First-principles data

* K4ZnP2 [R-3m]: PBE atomic volume 35 Å³/atom [experimental value: volume = 34.53 Å³/atom (diffraction)]
* monoclinic FFeO3Te [P2_1/c]: r2SCAN+rVV10 atomic volume 13 Å³/atom [experimental value: volume = 13.11 Å³/atom (293 K, diffraction)]
* Hf2OsAl [Fm-3m]: r²SCAN atomic volume 18 Å³/atom
* trigonal Br6LaNa3 [P-31c]: r2SCAN+rVV10 atomic volume 32 Å³/atom